Simulation summary

Q: What does r2SCAN+U give for LaCoO3 in Cm?
A: The volume is 14.8 Å³ per atom.
Experimentally, LaCoO3 (Pm-3m) has a volume of 11.15 Å³/atom (diffraction).

Q: What does r2SCAN+U give for SmCrO4 in I41/amd?
A: The volume is 13.9 Å³ per atom.
In experiments on it, the volume is 13.92 Å³/atom (diffraction).

Task: estimate the DFT-r2SCAN result for Li3Al2(PO4)3 in P1.
Answer: volume 12.2 Å³ per atom

Q: What does PBE0 give for Al1 F6 Mg1 Na1 in P321?
A: The volume is 11.2 Å³ per atom.